{"formula": "MnSi", "sg": "Pnma", "case": "(101) face", "xc": "r²SCAN", "specific surface energy [J/m2]": 1.59}
{"formula": "Mg2Sn3O8", "sg": "P63mc", "xc": "HSE", "calculated minimum direct band gap [eV]": 4.03, "calculated electronic band gap Eg with SOC included [eV]": 4.03, "mass density [g/cc]": 5.62, "signed distance to the hull of all other phases (positive above) [meV per atom]": 64}
{"formula": "BaCo₂Ni₃O₁₀", "sg": "Cmcm", "case": "ISPIN = 1", "xc": "r2SCAN+U+rVV10", "formation energy from the elements [eV per atom]": -1.23}
{"formula": "NiRh₂Ti", "sg": "Cmcm", "case": "(221) face", "xc": "r²SCAN", "work function Φ [eV]": 4.61}
{"formula": "C₂₁Sc₁₇Ta₄Ti₄", "sg": "P1̄", "case": "(101) face", "xc": "r²SCAN", "ionization potential [eV]": 3.20}
{"formula": "NiPt₃W₂", "sg": "Pmmn", "xc": "r²SCAN", "volume [A^3/atom]": 14.4}
{"formula": "O₂Si", "sg": "P1̄", "xc": "r2SCAN+rVV10", "G [GPa]": 16, "tensile modulus [GPa]": 35, "experiment": "O2Si (amorphous, fused silica): shear modulus = 31.2 GPa (listed as c44 of the isotropic solid), Young's modulus = 73.1 GPa (298 K)"}
{"formula": "Pb6Nb5Se16", "sg": "Cm", "case": "no spin", "xc": "r2SCAN+rVV10", "volume [A^3/atom]": 24.8}
{"formula": "Ag4TiSnS6", "sg": "P3", "xc": "r²SCAN", "volume [A^3/atom]": 20.7}
{"formula": "Be₃HgSe₄", "sg": "I4̄2m", "xc": "r2SCAN+rVV10", "magnetic moment per atom [μB per atom]": 0.00}
{"formula": "NbS₂Sb", "sg": "P6̄m2", "xc": "r2SCAN+rVV10", "mass density [g/cc]": 5.56, "signed distance to the hull of all other phases (positive above) [meV per atom]": 26, "atomization energy per atom [eV per atom]": 4.82, "DOS at the Fermi level [per eV per atom]": 0.17}
{"formula": "In₇O₃₂PdSV₇", "sg": "P1", "xc": "r2SCANh", "formation energy from the elements [eV per atom]": -2.12}
{"formula": "AlBi₃Ti₅", "sg": "P6₃/mcm", "xc": "r²SCAN", "volume [A^3/atom]": 19.2}
{"formula": "orthorhombic P₂Si", "sg": "Pnma", "xc": "HSE", "volume [A^3/atom]": 22.4, "experiment": "P2Si (Pa-3): volume = 15.28 Å³/atom (diffraction)"}
{"formula": "F₆Te", "sg": "R3̄", "xc": "optB86b-vdW", "mass density [g/cc]": 3.84, "signed distance to the hull of all other phases (positive above) [meV per atom]": -492, "experiment": "F6Te (phase not stated): density = 4 g/cm³ (82 K)"}
{"formula": "ordered Hg₀.₂₅Cd₀.₇₅Te", "sg": "I4̄2m", "xc": "r2SCAN+rVV10", "mass density [g/cc]": 6.28, "signed distance to the hull of all other phases (positive above) [meV per atom]": 3, "atomization energy per atom [eV per atom]": 2.25}
{"formula": "PdSe₃Si", "sg": "C2/m", "case": "(201̄) face", "xc": "the study of adsorption in HSE06+D4 (starting from r2SCAN+rVV10's structures)", "energy of adsorption of CO from the D4-corrected HSE06 hybrid functional [eV]": -0.15}
{"formula": "Ca₃CdS₄", "sg": "Pm3̄m", "xc": "r²SCAN", "bulk modulus B0 [GPa]": 65}
{"formula": "Ga₂O₅Zn₂", "sg": "Cmcm", "xc": "r²SCAN", "volume [A^3/atom]": 11.6}
{"formula": "Cs₃S₃Ti", "sg": "Cmce", "xc": "r²SCAN", "G [GPa]": 6, "tensile modulus [GPa]": 17}
{"formula": "Ag₂BPt₃", "sg": "Cmcm", "xc": "r2SCAN+D4", "mass density [g/cc]": 15.58, "signed distance to the hull of all other phases (positive above) [meV per atom]": 58, "DOS at the Fermi level [per eV per atom]": 0.31}
{"formula": "Be₇Cu₁₅NaSi₈Te₃₂Zn", "sg": "P1", "xc": "r2SCANh", "volume [A^3/atom]": 25.6}
{"formula": "AlIr₃Ti₂", "sg": "C2/m", "xc": "r²SCAN", "formation energy from the elements [eV per atom]": -1.01}
{"formula": "Br₈Cl₆H₈N₂S₂₀ThW₆", "sg": "P1̄", "xc": "HSE06+D3", "formation energy from the elements [eV per atom]": -0.64}
{"formula": "CsHf2Rh8Sb2", "sg": "P4/mmm", "xc": "r²SCAN", "G [GPa]": 50, "tensile modulus [GPa]": 123}
{"formula": "N₃₁Sc₃₂", "sg": "Pm3̄m", "case": "ISPIN = 1", "xc": "r²SCAN", "volume [A^3/atom]": 11.6}
{"formula": "BHfIn", "sg": "P6̄m2", "xc": "r²SCAN", "magnetic moment per atom [μB per atom]": 0.00}
{"formula": "AsORhTh", "sg": "P4/nmm", "xc": "r²SCAN", "formation energy from the elements [eV per atom]": -2.18}
{"formula": "Cl₈H₄K₁₂O₂₄Pd₃PtS₈", "sg": "P1", "xc": "r²SCAN", "magnetic moment per atom [μB per atom]": 0.00}
{"formula": "BiInLa", "sg": "P4/nmm", "xc": "r2SCAN+rVV10", "G [GPa]": 16, "tensile modulus [GPa]": 44}
{"formula": "CdLu₂Se₄", "sg": "Pnma", "case": "(010) face", "xc": "r2SCAN+rVV10", "remark": "perhaps lowered by a distortion", "specific surface energy [J/m2]": 0.76}
{"formula": "CuPSe₂", "sg": "P2₁/c", "xc": "HSE", "calculated bandgap [eV]": 1.27}